C9H6O2 (P-1): calculated and measured properties

### Volume
| source | value | notes |
|---|---|---|
| r²SCAN+rVV10 | 9.73 Å³/atom | calculated |
| measured | 10.64 Å³/atom | 293 K, diffraction |